Simulation summary

ferroelectric orthorhombic zirconium oxide, (1 0 0) surface, 8.0 Å film by HSE06@PBE → calculated minimum vertical band gap 5.585 eV; vs measured: bulk ZrO2 (monoclinic, P21/c): smallest direct gap = 5.3 eV (electron energy loss spectroscopy)
chalcopyrite beryllium silicon nitride [I-42d], (1 1 0) surface, 5.8 Å film by HSE06 → calculated minimum vertical band gap 4.405 eV
Al2GaAs3 [I-4m2], (1 0 0) surface, 8.0 Å film by HSE06 → calculated minimum vertical band gap 2.316 eV
Zn5S3SeTe [Imm2], (1 0 0) surface, 8.0 Å film by PBE → calculated minimum vertical band gap 1.407 eV
GeSc2SeTe3 [Imm2] by r2SCAN → calculated minimum vertical band gap 0.685 eV
antimony tribromide (SbBr3) [C2/m], two-dimensional crystal, 2 layers by HSE06@PBE → calculated minimum vertical band gap 3.126 eV
lithium indium oxide (LiInO2) [I41/amd], (0 0 1) surface, 9.3 Å film by HSE06@PBE → calculated minimum vertical band gap 3.202 eV
BiSI [Pnma], (010) surface, 8.3 Å film by HSE06@PBE → calculated minimum vertical band gap 2.901 eV; vs measured: bulk BiSI (Pnma): smallest direct gap = 1.63 eV (room-temperature photoluminescence peak)
gamma-cuprous bromide [F-43m], (1 1 0) surface, 4.0 Å film by HSE06 → calculated minimum vertical band gap 2.982 eV; vs measured: bulk CuBr (cubic, F-43m): band gap = 2.94 eV (300 K, direct)
phenacite-type germanium(IV) nitride by PBEsol+D3 → calculated minimum vertical band gap 2.170 eV
β-silicon nitride [P63/m], (0001) surface, 7.3 Å film by vdW-DF-cx → calculated minimum vertical band gap 1.845 eV; vs measured: bulk Si3N4 (Fd-3m): band gap = 4.85 eV (powder, soft X-ray emission and absorption)
SrZrO2 [R3m], (11-20) surface, 7.3 Å film by HSE06@PBE (remark: doubtful: the step to a band edge, which was taken from another method's bands, may not hold here) → calculated minimum vertical band gap 0.353 eV
In2AlP2As [P3m1], (11-20) surface, 8.3 Å film by HSEsol → calculated minimum vertical band gap 2.067 eV
rubidium fluoride (RbF), (001)-cut slab, about 11 Å thick by HSE06 → calculated minimum vertical band gap 6.472 eV
GeSe2 [I-42d] by HSEsol → calculated minimum vertical band gap 2.508 eV; vs measured: GeSe2 (P21/c): band gap = 2.74 eV (at an unstated temperature)
Ga3SeS2 [C2/m] by HSE06@PBE → calculated minimum vertical band gap 2.026 eV
cubic strontium fluoride, (1 1 0) surface, 10.2 Å film by PBE → calculated minimum vertical band gap 5.499 eV
ordered TlCl0.5Br0.5 [R-3m], (11-20) surface, 6.8 Å film by HSE06 → calculated minimum vertical band gap 2.678 eV
Al2NP [P3m1], (11-20) surface, 6.9 Å film by r2SCAN → calculated minimum vertical band gap 1.987 eV
ordered In0.5Al0.5N [I-42d], (1 1 0) surface, 6.6 Å film by PBE0@PBE → calculated minimum vertical band gap 3.142 eV; vs measured: In0.5Al0.5N (alloy, wurtzite, P63mc): optical gap = 2.56 eV (film, sputtered on sapphire, degenerate n-type 10^20-10^21 cm-3, Burstein-Moss shifted)
alpha-quartz SiO2 [P3121] by HSE06@PBE → calculated minimum vertical band gap 7.845 eV; vs measured: SiO2 (P42/mnm): optical gap = 8.75 eV (single crystal, 290 K, optical absorption threshold)
SnPtS4 [P2/m], two-dimensional crystal, 2 layers by HSE06@PBE → calculated minimum vertical band gap 2.184 eV
Li4NH, (001) film, about 10 Å thick, with Ag for the outermost Li by BLYP → calculated minimum vertical band gap 1.270 eV
cesium iodide (CsI) [Fm-3m], (0 0 1) surface, 3.8 Å film by PBE → calculated minimum vertical band gap 3.775 eV; vs measured: bulk CsI (Pm-3m): band gap = 6.2 eV